C4H4N8 (P21/c): theory against experiment

Volume. Calculations give 10.21 Å³/atom with r²SCAN+D4, 10.49 Å³/atom with HSE06+D3, 10.5 Å³/atom with r2SCAN meta-GGA, 10.15 Å³/atom with r²SCAN+D3(BJ), 10.07 Å³/atom with PET-MAD-S 1.6+D3(BJ) (machine-learned potential), 9.82 Å³/atom with r²SCAN+rVV10 and 10.15 Å³/atom with rVV10. In the lab it is 10.39 Å³/atom (93 K, diffraction), 10.52 Å³/atom (293 K, diffraction) and 10.18 Å³/atom (100 K, diffraction).